First-principles data

formula, space group, case, functional, result, experiment
Sc2InAlN4, Cm, at 5 GPa, GGA-PBE, unit cell dimension a 10.41 Å; unit cell dimension b 3.136 Å; c lattice constant 5.406 Å; theoretical density 5.490 g/cm^3; average nearest-neighbour interatomic distance 2.155 Å; d_min(N–first shell) 2.095 Å, -
Cr2CN, R-3m, spins ferromagnetic, GGA-PBE, unit cell dimension a 2.896 Å; c lattice constant 14.31 Å; theoretical density 6.229 g/cm^3; average nearest-neighbour interatomic distance 2.044 Å, -
LiZn4PBi2, P4/mmm, at 4.5 GPa, GGA-PBEsol, unit cell dimension a 4.086 Å; c lattice constant 11.37 Å; theoretical density 6.279 g/cm^3; average nearest-neighbour interatomic distance 2.505 Å; d_min(Zn–first shell) 2.477 Å; d_max from Zn to its first coordination shell 2.889 Å, -
rock-salt ZrN, Fm-3m, -, DFT-LDA, unit cell dimension a 4.531 Å; theoretical density 7.516 g/cm^3; average nearest-neighbour interatomic distance 2.265 Å, "a = 4.6 Å (fcc), density = 7.349 g/cm³ (NaCl type, X-ray density)"
Fe2Pt3Ni3, Cmmm, at 20 GPa, GGA-PBE, unit cell dimension a 7.401 Å; unit cell dimension b 7.428 Å; c lattice constant 3.533 Å; theoretical density 14.93 g/cm^3; average nearest-neighbour interatomic distance 2.528 Å; d_min(Ni–first shell) 2.492 Å, -
PtRu2GaAl2, Cmmm, at 5 GPa, GGA-PBE, unit cell dimension a 4.209 Å; unit cell dimension b 12.59 Å; c lattice constant 3.082 Å; theoretical density 10.59 g/cm^3; average nearest-neighbour interatomic distance 2.571 Å; d_min(Ga–first shell) 2.558 Å, -
ReSSe, P-3m1, +2% biaxial strain in the (0001) plane, PBE+D3(BJ), unit cell dimension a 3.219 Å; c lattice constant 12.23 Å; theoretical density 8.989 g/cm^3; average nearest-neighbour interatomic distance 2.434 Å; d_min(Se–first shell) 2.576 Å; d_max from Se to its first coordination shell 2.576 Å, -
Sc5InN6, Cmmm, +1.5% biaxial strain in the (100) plane, GGA-PBE, unit cell dimension a 4.509 Å; unit cell dimension b 13.88 Å; c lattice constant 4.619 Å; theoretical density 4.867 g/cm^3; average nearest-neighbour interatomic distance 2.242 Å; d_min(In–first shell) 2.255 Å, -
TaTiV2O8, Cm, -1% biaxial strain in the (001) plane, GGA-PBEsol, unit cell dimension a 12.20 Å; unit cell dimension b 3.751 Å; c lattice constant 6.499 Å; theoretical density 5.364 g/cm^3; average nearest-neighbour interatomic distance 1.858 Å; d_min(O–first shell) 1.731 Å, -
Cs2LiLaCl6, P4/mmm, -, GGA-PBE, unit cell dimension a 7.587 Å; c lattice constant 5.631 Å; theoretical density 3.199 g/cm^3; average nearest-neighbour interatomic distance 2.910 Å; d_min(Cs–first shell) 3.794 Å; d_max from Cs to its first coordination shell 3.889 Å, "Cs2LiLaCl6 (elpasolite, Fm-3m): density = 3.3 g/cm³ (single crystal, Ce-doped)"
cubic CsSnBr3, Pm-3m, -, r²SCAN, unit cell dimension a 5.842 Å; theoretical density 4.093 g/cm^3; average nearest-neighbour interatomic distance 3.163 Å; d_min(Cs–first shell) 4.131 Å; d_max from Cs to its first coordination shell 4.131 Å, "a = 5.804 Å (powder, 300 K)"
TaCrAlC, P-3m1, at 15 GPa, r²SCAN, unit cell dimension a 2.918 Å; c lattice constant 12.91 Å; theoretical density 9.491 g/cm^3; average nearest-neighbour interatomic distance 2.175 Å; d_min(Ta–first shell) 2.127 Å; d_max from Ta to its first coordination shell 2.127 Å, -
MoSSe, P-3m1, at 2 GPa, rev-vdW-DF2, unit cell dimension a 3.233 Å; c lattice constant 12.04 Å; theoretical density 6.310 g/cm^3; average nearest-neighbour interatomic distance 2.485 Å; average Mo-site bond length (6 nearest neighbors) 2.485 Å, -
GeGa2S4, R-3m, at 2 GPa, rev-vdW-DF2, unit cell dimension a 3.594 Å; c lattice constant 34.61 Å; theoretical density 4.379 g/cm^3; average nearest-neighbour interatomic distance 2.463 Å; d_min(S–first shell) 2.358 Å; d_max from S to its first coordination shell 2.675 Å, -
ordered In0.75Ga0.25P, P-4m2, -1.6% biaxial strain in the (001) plane, GGA-PBE, unit cell dimension a 4.062 Å; c lattice constant 11.91 Å; theoretical density 4.547 g/cm^3; average nearest-neighbour interatomic distance 2.501 Å; d_min(P–first shell) 2.420 Å; d_max from P to its first coordination shell 2.557 Å, -
GaP, -, at 4 GPa, GGA-PBE, unit cell dimension a 5.420 Å; theoretical density 4.201 g/cm^3; average nearest-neighbour interatomic distance 2.347 Å; average P-site bond length (4 nearest neighbors) 2.347 Å, "GaP (zincblende, F-43m) at ambient pressure: a = 5.451 Å (298 K), density = 4.13 g/cm³ (300 K)"